First-principles data

HSE06+D3 gives B2 RuZr a net moment of 0.00 μB per atom. r2SCAN meta-GGA gives B32 lithium aluminide a volume of 16.0 Å³ per atom. HSE06+D3 predicts that trirutile cobalt antimonate (remark: D3 may have made this false; in its own antiferromagnetic order) has a net moment of 0.00 μB per atom. optB88-vdW gives alpha-magnesium orthosilicate an isotropic shear modulus of 78.9 GPa, an isotropic Young's modulus of 195 GPa, an isotropic Poisson's ratio of 0.239, an elastic constant C11 of 195 GPa, an elastic constant C12 of 70.0 GPa and an elastic constant C13 of 65.0 GPa. Experiment gives it a shear modulus of 81 GPa (α (olivine), 300 K), a Young's modulus of 198 GPa (296 K, from the bulk modulus and Poisson's ratio measured by Chung) and a Poisson's ratio of 0.24 (forsterite). B3LYP gives HI3O9Sr (space group P21/c, no. 14) (at the r2SCAN geometry) a theoretical least direct gap of 4.95 eV. HSE06+D3 predicts that zinc-blende silicon carbide (remark: without LO-TO splitting) has a top optical phonon of 831 cm⁻¹. When SiC (F-43m) is measured, the highest zone-centre phonon is 797.5 cm⁻¹ (3C (zinc blende), 292 K, FTIR reflectance). r2SCAN+D4 gives layered perovskite strontium orthotitanate (remark: without LO-TO splitting) a top optical phonon of 568 cm⁻¹. Measurements on it find a highest zone-centre phonon of 578 cm⁻¹ (powder, Raman). r2SCAN+rVV10 gives calcium magnesium silicide (space group Pnma, no. 62) a volume of 22.6 Å³ per atom. In experiments on it, the volume is 22.68 Å³/atom (100 K, diffraction). BEEF-vdW, with its ensemble's spread gives ytterbium dialuminide (space group Fd-3m, no. 227) an energy of formation of -0.40 eV per atom. DFT-LDA gives skutterudite rhodium triarsenide a theoretical band gap of 0.00 eV. HSEsol predicts that monoclinic neodymium dititanate (space group P21, no. 4) (remark: 4f levels left out) has a theoretical least direct gap of 4.56 eV. OFR2 gives Cu (space group Fm-3m) a bulk modulus of 164 GPa. Experimentally, it has a bulk modulus of 140 GPa (fcc). LAK predicts that A15 AuNb3 has a net moment of 0.31 μB per atom. RPBE predicts that cubic antiperovskite CMgNi3 has a longitudinal speed of sound of 6.14 km/s, a transverse speed of sound of 2.92 km/s and a Debye temperature of 425 K. As measured, it has a Debye temperature of 280 K (polycrystal, calorimetric, relaxation calorimetry). revPBE gives sphalerite-type copper(I) fluoride a lattice constant a of 4.959 Å. r2SCAN+D3 gives orthorhombic cesium lead bromide an elastic constant C33 of 19.4 GPa, an elastic constant C44 of 6.2 GPa and an elastic constant C66 of 7.3 GPa. vdW-DF3-opt2 predicts that B20 GeRu (space group P213, no. 198) has a lattice constant a of 4.864 Å. In the lab, it shows a = 4.85 Å (cubic). r2SCAN meta-GGA predicts that rock-salt potassium fluoride has a static permittivity of 5.4. In experiments on it, the static permittivity is 5.5 (table mostly at 300 K). r2SCAN0 predicts that chromium(III) chloride (space group C2/m, no. 12) has a spin moment of Cr of 2.77 μB. In experiments on CrCl3 (hexagonal), the ordered moment is 2.7 μB (for Cr, neutron diffraction). PET-MAD (a learned potential that was trained on r2SCAN), at its own relaxed structure and not DFT's gives antifluorite K2O (space group Fm-3m) a volume of 21.5 Å³ per atom. Measurements on it find a volume of 22.22 Å³/atom (diffraction). revPBE+D3 gives Bi2Pb3S6 (space group Cmcm, no. 63) a volume of 25.2 Å³ per atom. Experimentally, Bi2Pb3S6 (Cmcm) has a volume of 25.89 Å³/atom (diffraction). vdW-DF-cx predicts that Bi2O2Se (space group I4/mmm) has a volume of 18.4 Å³ per atom. Experiment gives Bi2O2Se (I4/mmm) a volume of 18.49 Å³/atom (diffraction). DFT (PBEsol) gives B1 lithium chloride a theoretical band gap of 6.34 eV. Experimentally, it has a band gap of 9.5 eV (NaCl structure, approximate value). DFT-LDA gives AlB2-type MnB2 (space group P6/mmm) a longitudinal speed of sound of 9.50 km/s, a transverse speed of sound of 5.60 km/s and a Debye temperature of 950 K. When it is measured, the Debye temperature is 632 K (calorimetric, low-temperature specific heat). MS2 predicts that LiSrAlF6 (space group P-31c) has an isotropic shear modulus of 32.6 GPa, an isotropic Young's modulus of 84.2 GPa, an isotropic Poisson's ratio of 0.290, an elastic constant C11 of 110 GPa, an elastic constant C12 of 40.8 GPa and an elastic constant C13 of 48.7 GPa. Measurements on LiSrAlF6 (P-31c) find a Young's modulus of 109 GPa (trigonal, 300 K). PBE+D3 gives ruthenium dioxide (space group P42/mnm, no. 136) an energy of formation of -1.03 eV per atom. In the lab, it shows a formation enthalpy of -305 kJ/mol. RPBE predicts that K2Cd(CN)4 (space group Fd-3m) has a bulk modulus of 12 GPa. r2SCAN+D3 gives CoPS3 (space group C2/m) (remark: D3 may have made this false) a volume of 18.8 Å³ per atom. HSE06+D3 gives CaCuO7P2 (space group P21/c, no. 14) a spin moment of Cu of 0.79 μB. rVV10 gives sodium iodide (space group Fm-3m, no. 225) a bulk modulus of 18 GPa. In the lab, it shows a bulk modulus of 14.86 GPa (rock salt, single crystal, 295 K, isothermal, converted from adiabatic, ultrasonic pulse). r2SCAN meta-GGA gives zinc-blende CuCl (space group F-43m) an elastic constant C33 of 64.0 GPa, an elastic constant C44 of 13.4 GPa and an elastic constant C66 of 13.4 GPa. Experiment gives it a C44 of 13.6 GPa (single crystal, 300 K). r2SCAN meta-GGA predicts that C15 lanthanum dialuminide has a bulk modulus of 70 GPa. When it is measured, the bulk modulus is 69 GPa.